Calculated properties

With PBEsol+DMFT, we obtain for Zr3Pd4In2 (P-3m1) (at 9 GPa) a largest lasting moment of a d shell in the paramagnet of 0.015 μB, a largest instantaneous moment of a d shell of 0.807 μB and a mass enhancement of the quasiparticles of 1.005. Calculations on V2CrIr9 (P4/mmm) with HSE12 yield a density of states within about 0.4 eV of the Fermi level of 0.422 states/eV per atom, a spin polarisation near the Fermi level of 33.88 % and a largest spin moment on one atom of 3.124 μB. Calculations on ordered ZnTe₀.₅S₀.₂₅Se₀.₂₅ (#8) with r²SCAN yield a hole mass (harmonic mean over directions) of 0.333 m_e. With GGA-PBEsol, we obtain for CrTa₂Se₄ (#12) (lattice fixed to that of HfTa₂Se₄) a mean distance to the nearest neighbour of 2.606 Å and a mean distance from the Cr site to its 6 nearest neighbours of 2.641 Å. Calculations on YScO₄ (#8) with SevenNet-0 (machine-learned potential) (remark: without LO-TO splitting) yield a highest zone-center phonon of 679 cm⁻¹. Calculations on cubic ferrosoferric oxide ([110]–[001] shear strain: +3%) with SevenNet-0 (machine-learned potential) yield an energy relative to the unstrained cell of -1.789 meV/atom and a shear stress of 1.045 GPa. Calculations on UIr₃B₂ (#191) (uniaxial strain ε = +1% along [0001]) with OFR2 yield a magnetic moment of 0.33 μB per atom. With r²SCAN+rVV10, we obtain for Zr₂FeNi₉ (#123) a density of states within about 0.4 eV of the Fermi level of 0.352 states/eV per atom, a spin polarisation near the Fermi level of -47.89 % and a largest spin moment on one atom of 3.350 μB. Calculations on C20H10Cl8O4 (P-1) with SevenNet-l3i5+D3(BJ) (machine-learned potential) yield a shear modulus (Hill average) of 4.12 GPa, a Young's modulus (Hill average) of 10.81 GPa and a Poisson's ratio (Hill average) of 0.311. With GGA-PBEsol, we obtain for Hf5C4O (R-3m) (on the lattice of Ti5C4O) an elastic constant C33 of 758.0 GPa, an elastic constant C44 of 366.2 GPa, a Poisson's ratio (Hill average) of 0.276, a longitudinal speed of sound in a polycrystal of 7.424 km/s, a transverse speed of sound in a polycrystal of 4.130 km/s and an elastic Debye temperature of 638.4 K. With HSE06+D3, we obtain for C₆H₆In₂F₂Se₄ (#2) (pressurized to 1 GPa) an electron effective mass of 0.84 electron masses. Calculations on C₂H₂N₄O₁₂ (#14) (under biaxial strain of -2.4% in the (010) plane) with DD-RSH-CAM yield a calculated band gap of 9.28 eV. Calculations on ordered Hf₀.₅Zr₀.₂₅Ti₀.₂₅O₂ (#12) (under biaxial strain of +1% in the (001) plane) with evGW0@r²SCAN yield a calculated band gap of 4.74 eV. With HSE, we obtain for In2Ga5P6Sb (R3m) (+1.5% biaxial strain in the (0001) plane) a lattice constant a of 4.075 Å, a lattice constant c of 68.78 Å, a density of 4.461 g/cm³, a mean distance to the nearest neighbour of 2.410 Å, a shortest distance from Sb to its first shell of neighbours of 2.565 Å and a longest distance from Sb to its first shell of neighbours of 2.810 Å. Calculations on Ti2PtAl3 (P63/mmc) (+2% biaxial strain in the (0001) plane) with GGA-PBEsol yield a strain normal to the (0001) plane of -1.292 %. With r²SCAN+D3(BJ), we obtain for C₃₀H₁₅IN₉ (#1) a volume of 11.9 Å³ per atom. In the lab, C30H15IN9 (P1) shows a volume of 12.48 Å³/atom (293 K, diffraction).